Computed values

Calculations on Ge2As2Te in Cc with r2SCAN+rVV10 yield a net magnetization of 0.00 μB/atom.

Calculations on Ba2P7Cl in P2_1/m (temperature: 300) with r2SCAN+rVV10 yield a four-phonon scattering fraction for heat-carrying modes at 300 K from the Boltzmann transport equation with r2SCAN of 27 % and a κ-weighted median phonon MFP (r2SCAN, BTE, 300 K) of 8.5 nm.

Calculations on Tl2BrCl in R-3m with r2SCAN+rVV10 yield a density of 6.40 g/cm^3, an E_hull (compound itself excluded from the hull) of 36 meV per atom and an atomisation energy per atom of 2.92 eV/atom.

Calculations on the Au-Zn-Al compound Au4Zn3Al5 in P-43m with r²SCAN yield a lowest principal plasma energy of 7.74 eV, a solar absorption efficiency of a flat surface of 19 %, a localised surface plasmon Q factor (−ε1/ε2) for 633 nm light of 4.04, a reflectivity R(λ = 633 nm) of 90 % and a visible light transmittance of a film 10 nm thick of 55 %.

With r²SCAN, we obtain for Sc2GeS in I41/amd a computed energy band gap of 0.00 eV.

Calculations on the rubidium lithium gallium oxide Rb2Li3GaO4 in Ibam with r²SCAN yield a high-frequency relative permittivity of 2.89, a lowest optical phonon frequency ω_opt(Γ) of 61 cm-1 and a frequency of the highest optical mode at the Γ point (LO–TO splitting included) of 681 cm-1.

Calculations on SrPtGa in Pnma with r2SCAN, for the best-conducting or the mean polarisation yield a lowest plasmon energy (best-conducting or mean polarization) of 12.19 eV.

With r²SCAN, we obtain for LiEr3SiS7 in P63 a high-frequency relative permittivity of 6.50.

Calculations on beta-cristobalite SiO2 in I-42d with r²SCAN yield an atomic volume of 15.0 Å3/atom. When SiO2 (P3121) is measured, the volume is 12.58 Å³/atom (diffraction).

Calculations on the barium platinum bismuth arsenide BaPtBiAs in Cmcm with r2SCAN+rVV10 yield a net magnetization of 0.00 μB/atom.

With r2SCAN+rVV10, we obtain for BaMo2As2 in Cm a maximum plasma energy ħω_p of 1.93 eV and a ratio of the largest to the intermediate principal plasma frequency of 1.8.

Calculations on Ba2AlNbO6 in P-3m1 (temperature: 600, bands: hse06, doping: 21) with Boltzmann transport with scattering in proportion to the density of states (r2SCAN's bands fitted to HSE06's, with spin-orbit coupling) yield a Seebeck coefficient at 600 K and an electron concentration of 10²¹ cm⁻³ with a scattering rate proportional to the density of states of 1 uV/K and a p-type Seebeck coefficient S (p = 10²¹ cm⁻³, T = 600 K, τ⁻¹ ∝ DOS) of 79 uV/K.

Calculations on Li3AuSe2 in R-3c with r2SCAN+rVV10 yield an εs of 11.0.

Calculations on the platinum cadmium germanide PtCdGe in F-43m with r²SCAN yield a ΔHf of -0.24 eV/atom.

Calculations on the cesium strontium hydride Cs2SrH4 in I4/mmm with r2SCAN+rVV10 yield an orientation-averaged dn/dp of 27.36 10⁻³ per GPa, a max. stress optical coefficient (SOC) of 9.34 per TPa, a maximum acousto-optic figure of merit M2 for longitudinal waves of 14.83 10⁻¹⁵ s³/kg and a highest value of the Brillouin figure n⁷p²/(ρv) of 222 10⁻⁹ m² s/kg.

With r²SCAN, we obtain for Cs3AsO4 in I-42m a high-frequency relative permittivity of 2.72, a lowest optical phonon frequency ω_opt(Γ) of -38 cm-1 and a frequency of the highest optical mode at the Γ point (LO–TO splitting included) of 807 cm-1.